Computed values

Calculations on Rb3YAc2S6 (space group C2/m) with HSE06 yield a computed least direct gap of 3.73 eV, a computed band gap with spin-orbit coupling of 3.52 eV and a computed least direct gap with spin-orbit coupling of 3.66 eV.

With GW (G0W0 from r2SCAN), we obtain for lanthanum pentaphosphide (space group No. 11) a computed least direct gap of 0.76 eV, a quasiparticle weight at valence top of 0.75, a quasiparticle weight at conduction bottom of 0.76, a computed band gap with spin-orbit coupling of 0.61 eV and a computed least direct gap with spin-orbit coupling of 0.76 eV.

With HSE06, we obtain for MgMnCm2O6 (space group No. 14) a computed least direct gap of 3.87 eV and a computed band gap with spin-orbit coupling of 3.32 eV.

Measurements on Fe2B2O5 (P-1) find a band gap of 3.6 eV (absorption edge from diffuse reflectance). Calculations on iron pyroborate (space group No. 1) with HSE06 yield a computed least direct gap of 3.27 eV.

With HSE06, we obtain for Cs3Rb2InCl6 (space group C2/m) a computed least direct gap of 4.40 eV and a computed band gap with spin-orbit coupling of 4.19 eV.

With r2SCAN, we obtain for ScTm2Na3S6 (space group No. 12) (remark: 4f levels left out) a computed least direct gap of 2.87 eV.

In the lab, Y3Al5O12 (Ia-3d) shows an optical gap of 6.9 eV (295 K, host exciton peak) and an optical gap of 6.4 eV (garnet, single crystal). Calculations on YAG (YAG) (space group No. 230) with GW (G0W0 from r2SCAN) yield a computed least direct gap of 7.42 eV, a quasiparticle weight at valence top of 0.80, a quasiparticle weight at conduction bottom of 0.85, a computed band gap with spin-orbit coupling of 7.41 eV and a computed least direct gap with spin-orbit coupling of 7.41 eV.

With HSE06, we obtain for Tl2F3 (space group No. 12) a computed least direct gap of 2.85 eV, a computed band gap with spin-orbit coupling of 2.35 eV and a computed least direct gap with spin-orbit coupling of 2.87 eV.